Computed values

Crystal & Symmetry & Theory & Remark & Result & lab value \\
\hline
CrO(PO4) & P4/n & r²SCAN+U+rVV10 & without scattering by spins & lattice thermal conductivity along the a axis at 300 K from the Boltzmann transport equation with r2SCAN+U 16.22 W/(m K); r2SCAN+U phonon thermal conductivity in the b direction at 300 K from the Boltzmann transport equation 16.22 W/(m K); r²SCAN+U Boltzmann transport lattice thermal conductivity κ$_{lat}$ along [001] at 300 K 3.87 W/(m K); r2SCAN+U BTE mean phonon thermal conductivity at 300 K neglecting phonon-isotope scattering 12.15 W/(m K); largest principal value of the r2SCAN+U+vdW lattice thermal conductivity tensor at 300 K 16.2 W/(m K) & - \\
Dy2NiTcO6 & P21/c & r²SCAN+U & without scattering by spins & lattice thermal conductivity along the a axis at 300 K from the Boltzmann transport equation with r2SCAN+U 5.02 W/(m K); r2SCAN+U phonon thermal conductivity in the b direction at 300 K from the Boltzmann transport equation 5.39 W/(m K); r²SCAN+U Boltzmann transport lattice thermal conductivity κ$_{lat}$ along [001] at 300 K 4.70 W/(m K); largest eigenvalue of κ$_{lat}$ (r2SCAN+U, phonon BTE, T = 300 K) 5.39 W/(m K); r2SCAN+U BTE mean phonon thermal conductivity at 300 K neglecting phonon-isotope scattering 5.07 W/(m K) & - \\
Mn$_3$NiMgO$_8$ & R-3m, #166 & r²SCAN+U & without scattering by spins & lattice thermal conductivity along the a axis at 300 K from the Boltzmann transport equation with r2SCAN+U 22.82 W/(m K); r2SCAN+U phonon thermal conductivity in the b direction at 300 K from the Boltzmann transport equation 22.82 W/(m K); r²SCAN+U Boltzmann transport lattice thermal conductivity κ$_{lat}$ along [001] at 300 K 10.28 W/(m K); largest eigenvalue of κ$_{lat}$ (r2SCAN+U, phonon BTE, T = 300 K) 22.82 W/(m K); r2SCAN+U BTE mean phonon thermal conductivity at 300 K neglecting phonon-isotope scattering 18.90 W/(m K) & - \\
spinel zinc manganese oxide & - & r²SCAN+U & without scattering by spins & lattice thermal conductivity along the a axis at 300 K from the Boltzmann transport equation with r2SCAN+U 22.42 W/(m K); r2SCAN+U phonon thermal conductivity in the b direction at 300 K from the Boltzmann transport equation 22.42 W/(m K); r²SCAN+U Boltzmann transport lattice thermal conductivity κ$_{lat}$ along [001] at 300 K 13.69 W/(m K); largest eigenvalue of κ$_{lat}$ (r2SCAN+U, phonon BTE, T = 300 K) 22.42 W/(m K); r2SCAN+U BTE mean phonon thermal conductivity at 300 K neglecting phonon-isotope scattering 19.74 W/(m K) & - \\
CoSnP$_2$O$_8$ & P2$_1$/m, #11 & r²SCAN+U & without scattering by spins & lattice thermal conductivity along the a axis at 300 K from the Boltzmann transport equation with r2SCAN+U 5.71 W/(m K); r2SCAN+U phonon thermal conductivity in the b direction at 300 K from the Boltzmann transport equation 6.27 W/(m K); r²SCAN+U Boltzmann transport lattice thermal conductivity κ$_{lat}$ along [001] at 300 K 4.22 W/(m K); largest eigenvalue of κ$_{lat}$ (r2SCAN+U, phonon BTE, T = 300 K) 6.27 W/(m K); r2SCAN+U BTE mean phonon thermal conductivity at 300 K neglecting phonon-isotope scattering 5.43 W/(m K) & - \\
RhNiLiF$_6$ & P4$_2$nm, #102 & r²SCAN+U & without scattering by spins & lattice thermal conductivity along the a axis at 300 K from the Boltzmann transport equation with r2SCAN+U 6.63 W/(m K); r2SCAN+U phonon thermal conductivity in the b direction at 300 K from the Boltzmann transport equation 6.63 W/(m K); r²SCAN+U Boltzmann transport lattice thermal conductivity κ$_{lat}$ along [001] at 300 K 7.78 W/(m K); largest eigenvalue of κ$_{lat}$ (r2SCAN+U, phonon BTE, T = 300 K) 7.78 W/(m K); r2SCAN+U BTE mean phonon thermal conductivity at 300 K neglecting phonon-isotope scattering 7.05 W/(m K) & - \\
V$_3$NbO$_8$ & Cm, #8 & r²SCAN+U & without scattering by spins & lattice thermal conductivity along the a axis at 300 K from the Boltzmann transport equation with r2SCAN+U 5.28 W/(m K); r2SCAN+U phonon thermal conductivity in the b direction at 300 K from the Boltzmann transport equation 8.60 W/(m K); r²SCAN+U Boltzmann transport lattice thermal conductivity κ$_{lat}$ along [001] at 300 K 5.46 W/(m K); largest eigenvalue of κ$_{lat}$ (r2SCAN+U, phonon BTE, T = 300 K) 8.60 W/(m K); r2SCAN+U BTE mean phonon thermal conductivity at 300 K neglecting phonon-isotope scattering 6.48 W/(m K) & - \\
CaMo2O4 & Fd-3m & r²SCAN+U+rVV10 & without scattering by spins & lattice thermal conductivity along the a axis at 300 K from the Boltzmann transport equation with r2SCAN+U 11.57 W/(m K); r2SCAN+U phonon thermal conductivity in the b direction at 300 K from the Boltzmann transport equation 11.57 W/(m K); r²SCAN+U Boltzmann transport lattice thermal conductivity κ$_{lat}$ along [001] at 300 K 11.57 W/(m K); r2SCAN+U BTE mean phonon thermal conductivity at 300 K neglecting phonon-isotope scattering 11.98 W/(m K); largest eigenvalue of κ$_{lat}$ (r2SCAN+U, phonon BTE, T = 300 K) 11.57 W/(m K) & - \\
Y2CuGe4O12 & P-1 & r²SCAN+U & without scattering by spins & lattice thermal conductivity along the a axis at 300 K from the Boltzmann transport equation with r2SCAN+U 3.77 W/(m K); r2SCAN+U phonon thermal conductivity in the b direction at 300 K from the Boltzmann transport equation 3.63 W/(m K); r²SCAN+U Boltzmann transport lattice thermal conductivity κ$_{lat}$ along [001] at 300 K 3.61 W/(m K); largest eigenvalue of κ$_{lat}$ (r2SCAN+U, phonon BTE, T = 300 K) 4.52 W/(m K); r2SCAN+U BTE mean phonon thermal conductivity at 300 K neglecting phonon-isotope scattering 3.87 W/(m K) & - \\
FeSrTeO$_6$ & C2, #5 & r²SCAN+U & without scattering by spins & lattice thermal conductivity along the a axis at 300 K from the Boltzmann transport equation with r2SCAN+U 7.53 W/(m K); r2SCAN+U phonon thermal conductivity in the b direction at 300 K from the Boltzmann transport equation 7.18 W/(m K); r²SCAN+U Boltzmann transport lattice thermal conductivity κ$_{lat}$ along [001] at 300 K 4.18 W/(m K); largest eigenvalue of κ$_{lat}$ (r2SCAN+U, phonon BTE, T = 300 K) 7.53 W/(m K); r2SCAN+U BTE mean phonon thermal conductivity at 300 K neglecting phonon-isotope scattering 6.33 W/(m K) & - \\
La5Mo2O12 & C2 & r²SCAN+U & without scattering by spins & lattice thermal conductivity along the a axis at 300 K from the Boltzmann transport equation with r2SCAN+U 3.86 W/(m K); r2SCAN+U phonon thermal conductivity in the b direction at 300 K from the Boltzmann transport equation 4.61 W/(m K); r²SCAN+U Boltzmann transport lattice thermal conductivity κ$_{lat}$ along [001] at 300 K 3.95 W/(m K); largest eigenvalue of κ$_{lat}$ (r2SCAN+U, phonon BTE, T = 300 K) 4.89 W/(m K); r2SCAN+U BTE mean phonon thermal conductivity at 300 K neglecting phonon-isotope scattering 4.24 W/(m K) & - \\
Mn$_3$CeBa$_4$O$_{12}$ & R-3m, #166 & r²SCAN+U & without scattering by spins & lattice thermal conductivity along the a axis at 300 K from the Boltzmann transport equation with r2SCAN+U 2.92 W/(m K); r2SCAN+U phonon thermal conductivity in the b direction at 300 K from the Boltzmann transport equation 2.92 W/(m K); r²SCAN+U Boltzmann transport lattice thermal conductivity κ$_{lat}$ along [001] at 300 K 2.80 W/(m K); largest eigenvalue of κ$_{lat}$ (r2SCAN+U, phonon BTE, T = 300 K) 2.92 W/(m K); r2SCAN+U BTE mean phonon thermal conductivity at 300 K neglecting phonon-isotope scattering 2.89 W/(m K) & - \\
ZnCu$_2$O$_4$ & I4$_1$/amd, #141 & r²SCAN+U & - & lattice thermal conductivity along the a axis at 300 K from the Boltzmann transport equation with r2SCAN+U 32.90 W/(m K); r2SCAN+U phonon thermal conductivity in the b direction at 300 K from the Boltzmann transport equation 32.90 W/(m K); r²SCAN+U Boltzmann transport lattice thermal conductivity κ$_{lat}$ along [001] at 300 K 7.15 W/(m K); largest eigenvalue of κ$_{lat}$ (r2SCAN+U, phonon BTE, T = 300 K) 32.90 W/(m K); r2SCAN+U BTE phonon MFP at 50% thermal conductivity accumulation at 300 K 50.3 nm; r2SCAN+U BTE mean phonon thermal conductivity at 300 K neglecting phonon-isotope scattering 25.35 W/(m K) & - \\
MnNa$_2$O$_3$ & C2/m, #12 & r²SCAN+U & without scattering by spins & lattice thermal conductivity along the a axis at 300 K from the Boltzmann transport equation with r2SCAN+U 12.69 W/(m K); r2SCAN+U phonon thermal conductivity in the b direction at 300 K from the Boltzmann transport equation 9.81 W/(m K); r²SCAN+U Boltzmann transport lattice thermal conductivity κ$_{lat}$ along [001] at 300 K 7.09 W/(m K); largest eigenvalue of κ$_{lat}$ (r2SCAN+U, phonon BTE, T = 300 K) 12.76 W/(m K); r2SCAN+U BTE mean phonon thermal conductivity at 300 K neglecting phonon-isotope scattering 9.80 W/(m K) & - \\
MoCu$_3$La$_4$O$_{12}$ & P2$_1$/m, #11 & r²SCAN+U & without scattering by spins & lattice thermal conductivity along the a axis at 300 K from the Boltzmann transport equation with r2SCAN+U 1.47 W/(m K); r2SCAN+U phonon thermal conductivity in the b direction at 300 K from the Boltzmann transport equation 2.24 W/(m K); r²SCAN+U Boltzmann transport lattice thermal conductivity κ$_{lat}$ along [001] at 300 K 1.65 W/(m K); largest eigenvalue of κ$_{lat}$ (r2SCAN+U, phonon BTE, T = 300 K) 2.24 W/(m K); r2SCAN+U BTE mean phonon thermal conductivity at 300 K neglecting phonon-isotope scattering 1.79 W/(m K) & - \\
VHfO$_4$ & C2/m, #12 & r²SCAN+U & without scattering by spins & lattice thermal conductivity along the a axis at 300 K from the Boltzmann transport equation with r2SCAN+U 6.90 W/(m K); r2SCAN+U phonon thermal conductivity in the b direction at 300 K from the Boltzmann transport equation 9.78 W/(m K); r²SCAN+U Boltzmann transport lattice thermal conductivity κ$_{lat}$ along [001] at 300 K 6.03 W/(m K); largest eigenvalue of κ$_{lat}$ (r2SCAN+U, phonon BTE, T = 300 K) 9.78 W/(m K); r2SCAN+U BTE mean phonon thermal conductivity at 300 K neglecting phonon-isotope scattering 7.48 W/(m K) & - \\
Cr$_8$Fe$_3$MgO$_{16}$ & P-4m2, #115 & r²SCAN+U & without scattering by spins & lattice thermal conductivity along the a axis at 300 K from the Boltzmann transport equation with r2SCAN+U 18.65 W/(m K); r2SCAN+U phonon thermal conductivity in the b direction at 300 K from the Boltzmann transport equation 18.65 W/(m K); r²SCAN+U Boltzmann transport lattice thermal conductivity κ$_{lat}$ along [001] at 300 K 17.74 W/(m K); largest eigenvalue of κ$_{lat}$ (r2SCAN+U, phonon BTE, T = 300 K) 18.65 W/(m K); r2SCAN+U BTE mean phonon thermal conductivity at 300 K neglecting phonon-isotope scattering 18.47 W/(m K) & - \\
Al$_2$Ga$_2$Sb$_2$O$_9$ & Pbam, #55 & r²SCAN+U & - & lattice thermal conductivity along the a axis at 300 K from the Boltzmann transport equation with r2SCAN+U 8.45 W/(m K); r2SCAN+U phonon thermal conductivity in the b direction at 300 K from the Boltzmann transport equation 9.22 W/(m K); r²SCAN+U Boltzmann transport lattice thermal conductivity κ$_{lat}$ along [001] at 300 K 12.23 W/(m K); largest eigenvalue of κ$_{lat}$ (r2SCAN+U, phonon BTE, T = 300 K) 12.23 W/(m K); r2SCAN+U BTE phonon MFP at 50% thermal conductivity accumulation at 300 K 116.8 nm; r2SCAN+U BTE mean phonon thermal conductivity at 300 K neglecting phonon-isotope scattering 10.05 W/(m K) & - \\
Fe14O15 & P-1 & r²SCAN+U & without scattering by spins & lattice thermal conductivity along the a axis at 300 K from the Boltzmann transport equation with r2SCAN+U 5.56 W/(m K); r2SCAN+U phonon thermal conductivity in the b direction at 300 K from the Boltzmann transport equation 5.86 W/(m K); r²SCAN+U Boltzmann transport lattice thermal conductivity κ$_{lat}$ along [001] at 300 K 5.67 W/(m K); largest eigenvalue of κ$_{lat}$ (r2SCAN+U, phonon BTE, T = 300 K) 6.06 W/(m K); r2SCAN+U BTE mean phonon thermal conductivity at 300 K neglecting phonon-isotope scattering 5.70 W/(m K) & - \\
CoPrSrO$_4$ & I4mm, #107 & r²SCAN+U & - & lattice thermal conductivity along the a axis at 300 K from the Boltzmann transport equation with r2SCAN+U 8.13 W/(m K); r2SCAN+U phonon thermal conductivity in the b direction at 300 K from the Boltzmann transport equation 8.13 W/(m K); r²SCAN+U Boltzmann transport lattice thermal conductivity κ$_{lat}$ along [001] at 300 K 7.44 W/(m K); largest eigenvalue of κ$_{lat}$ (r2SCAN+U, phonon BTE, T = 300 K) 8.13 W/(m K); r2SCAN+U BTE phonon MFP at 50% thermal conductivity accumulation at 300 K 52.5 nm; r2SCAN+U BTE mean phonon thermal conductivity at 300 K neglecting phonon-isotope scattering 7.91 W/(m K) & - \\
FeV$_3$P$_6$O$_{24}$ & R3, #146 & r²SCAN+U & without scattering by spins & lattice thermal conductivity along the a axis at 300 K from the Boltzmann transport equation with r2SCAN+U 1.83 W/(m K); r2SCAN+U phonon thermal conductivity in the b direction at 300 K from the Boltzmann transport equation 1.83 W/(m K); r²SCAN+U Boltzmann transport lattice thermal conductivity κ$_{lat}$ along [001] at 300 K 1.62 W/(m K); largest eigenvalue of κ$_{lat}$ (r2SCAN+U, phonon BTE, T = 300 K) 1.83 W/(m K); r2SCAN+U BTE mean phonon thermal conductivity at 300 K neglecting phonon-isotope scattering 1.76 W/(m K) & - \\
MnMgBi$_2$O$_6$ & R3, #146 & r²SCAN+U & without scattering by spins & lattice thermal conductivity along the a axis at 300 K from the Boltzmann transport equation with r2SCAN+U 3.76 W/(m K); r2SCAN+U phonon thermal conductivity in the b direction at 300 K from the Boltzmann transport equation 3.76 W/(m K); r²SCAN+U Boltzmann transport lattice thermal conductivity κ$_{lat}$ along [001] at 300 K 3.81 W/(m K); largest eigenvalue of κ$_{lat}$ (r2SCAN+U, phonon BTE, T = 300 K) 3.81 W/(m K); r2SCAN+U BTE mean phonon thermal conductivity at 300 K neglecting phonon-isotope scattering 3.78 W/(m K) & - \\
SrCu$_2$Se$_2$O$_6$Cl$_2$ & P2$_1$, #4 & r²SCAN+U & without scattering by spins & lattice thermal conductivity along the a axis at 300 K from the Boltzmann transport equation with r2SCAN+U 1.51 W/(m K); r2SCAN+U phonon thermal conductivity in the b direction at 300 K from the Boltzmann transport equation 1.37 W/(m K); r²SCAN+U Boltzmann transport lattice thermal conductivity κ$_{lat}$ along [001] at 300 K 1.47 W/(m K); largest eigenvalue of κ$_{lat}$ (r2SCAN+U, phonon BTE, T = 300 K) 1.52 W/(m K); r2SCAN+U BTE mean phonon thermal conductivity at 300 K neglecting phonon-isotope scattering 1.45 W/(m K) & - \\
rhombohedral bismuth iron oxide & - & r²SCAN+U & without scattering by spins & lattice thermal conductivity along the a axis at 300 K from the Boltzmann transport equation with r2SCAN+U 3.88 W/(m K); r2SCAN+U phonon thermal conductivity in the b direction at 300 K from the Boltzmann transport equation 3.88 W/(m K); r²SCAN+U Boltzmann transport lattice thermal conductivity κ$_{lat}$ along [001] at 300 K 3.76 W/(m K); largest eigenvalue of κ$_{lat}$ (r2SCAN+U, phonon BTE, T = 300 K) 3.88 W/(m K); r2SCAN+U BTE mean phonon thermal conductivity at 300 K neglecting phonon-isotope scattering 3.84 W/(m K) & thermal conductivity 2.17 W/(m K) (295 K, optothermal Raman thermometry) \\
MoYO$_3$ & Pnma, #62 & r²SCAN+U & without scattering by spins & lattice thermal conductivity along the a axis at 300 K from the Boltzmann transport equation with r2SCAN+U 2.25 W/(m K); r2SCAN+U phonon thermal conductivity in the b direction at 300 K from the Boltzmann transport equation 2.06 W/(m K); r²SCAN+U Boltzmann transport lattice thermal conductivity κ$_{lat}$ along [001] at 300 K 1.67 W/(m K); largest eigenvalue of κ$_{lat}$ (r2SCAN+U, phonon BTE, T = 300 K) 2.25 W/(m K); r2SCAN+U BTE mean phonon thermal conductivity at 300 K neglecting phonon-isotope scattering 2.00 W/(m K) & - \\
mercury(I) tungstate & C2/c, #15 & r²SCAN+U+rVV10 & - & lattice thermal conductivity along the a axis at 300 K from the Boltzmann transport equation with r2SCAN+U 2.22 W/(m K); r2SCAN+U phonon thermal conductivity in the b direction at 300 K from the Boltzmann transport equation 0.99 W/(m K); r²SCAN+U Boltzmann transport lattice thermal conductivity κ$_{lat}$ along [001] at 300 K 2.58 W/(m K); four-phonon scattering fraction for heat-carrying modes at 300 K from the Boltzmann transport equation with r2SCAN+U 19.9 %; r2SCAN+U BTE phonon MFP at 50% thermal conductivity accumulation at 300 K 19.9 nm; r2SCAN+U BTE mean phonon thermal conductivity at 300 K neglecting phonon-isotope scattering 2.24 W/(m K) & - \\
SrSCl & Immm & r²SCAN+U & - & lattice thermal conductivity along the a axis at 300 K from the Boltzmann transport equation with r2SCAN+U 5.40 W/(m K); r2SCAN+U phonon thermal conductivity in the b direction at 300 K from the Boltzmann transport equation 2.58 W/(m K); r²SCAN+U Boltzmann transport lattice thermal conductivity κ$_{lat}$ along [001] at 300 K 2.81 W/(m K); largest eigenvalue of κ$_{lat}$ (r2SCAN+U, phonon BTE, T = 300 K) 5.40 W/(m K); r2SCAN+U BTE phonon MFP at 50% thermal conductivity accumulation at 300 K 22.3 nm; r2SCAN+U BTE mean phonon thermal conductivity at 300 K neglecting phonon-isotope scattering 3.62 W/(m K) & - \\
Cr2UO6 & P-31m & r²SCAN+U & without scattering by spins & lattice thermal conductivity along the a axis at 300 K from the Boltzmann transport equation with r2SCAN+U 24.18 W/(m K); r2SCAN+U phonon thermal conductivity in the b direction at 300 K from the Boltzmann transport equation 24.18 W/(m K); r²SCAN+U Boltzmann transport lattice thermal conductivity κ$_{lat}$ along [001] at 300 K 25.84 W/(m K); largest eigenvalue of κ$_{lat}$ (r2SCAN+U, phonon BTE, T = 300 K) 25.84 W/(m K); r2SCAN+U BTE mean phonon thermal conductivity at 300 K neglecting phonon-isotope scattering 24.82 W/(m K) & - \\
Ti$_4$Pb$_2$O$_9$F$_2$ & C2/m, #12 & r²SCAN+U & - & lattice thermal conductivity along the a axis at 300 K from the Boltzmann transport equation with r2SCAN+U 1.63 W/(m K); r2SCAN+U phonon thermal conductivity in the b direction at 300 K from the Boltzmann transport equation 2.83 W/(m K); r²SCAN+U Boltzmann transport lattice thermal conductivity κ$_{lat}$ along [001] at 300 K 1.66 W/(m K); largest eigenvalue of κ$_{lat}$ (r2SCAN+U, phonon BTE, T = 300 K) 2.83 W/(m K); r2SCAN+U BTE phonon MFP at 50% thermal conductivity accumulation at 300 K 1.5 nm; r2SCAN+U BTE mean phonon thermal conductivity at 300 K neglecting phonon-isotope scattering 2.03 W/(m K) & - \\
Sn$_3$Mg$_2$O$_8$ & P6$_3$mc, #186 & r²SCAN+U & - & lattice thermal conductivity along the a axis at 300 K from the Boltzmann transport equation with r2SCAN+U 14.23 W/(m K); r2SCAN+U phonon thermal conductivity in the b direction at 300 K from the Boltzmann transport equation 14.23 W/(m K); r²SCAN+U Boltzmann transport lattice thermal conductivity κ$_{lat}$ along [001] at 300 K 7.28 W/(m K); largest eigenvalue of κ$_{lat}$ (r2SCAN+U, phonon BTE, T = 300 K) 14.23 W/(m K); r2SCAN+U BTE phonon MFP at 50% thermal conductivity accumulation at 300 K 103.0 nm; r2SCAN+U BTE mean phonon thermal conductivity at 300 K neglecting phonon-isotope scattering 12.17 W/(m K) & - \\
CoZn$_2$TeO$_6$ & C2/c, #15 & r²SCAN+U & without scattering by spins & lattice thermal conductivity along the a axis at 300 K from the Boltzmann transport equation with r2SCAN+U 8.31 W/(m K); r2SCAN+U phonon thermal conductivity in the b direction at 300 K from the Boltzmann transport equation 11.66 W/(m K); r²SCAN+U Boltzmann transport lattice thermal conductivity κ$_{lat}$ along [001] at 300 K 13.25 W/(m K); largest eigenvalue of κ$_{lat}$ (r2SCAN+U, phonon BTE, T = 300 K) 13.25 W/(m K); r2SCAN+U BTE mean phonon thermal conductivity at 300 K neglecting phonon-isotope scattering 11.15 W/(m K) & - \\
WAlO$_4$ & C2/m, #12 & r²SCAN+U & - & lattice thermal conductivity along the a axis at 300 K from the Boltzmann transport equation with r2SCAN+U 25.28 W/(m K); r2SCAN+U phonon thermal conductivity in the b direction at 300 K from the Boltzmann transport equation 44.26 W/(m K); r²SCAN+U Boltzmann transport lattice thermal conductivity κ$_{lat}$ along [001] at 300 K 26.72 W/(m K); largest eigenvalue of κ$_{lat}$ (r2SCAN+U, phonon BTE, T = 300 K) 44.26 W/(m K); r2SCAN+U BTE phonon MFP at 50% thermal conductivity accumulation at 300 K 70.9 nm; r2SCAN+U BTE mean phonon thermal conductivity at 300 K neglecting phonon-isotope scattering 32.60 W/(m K) & - \\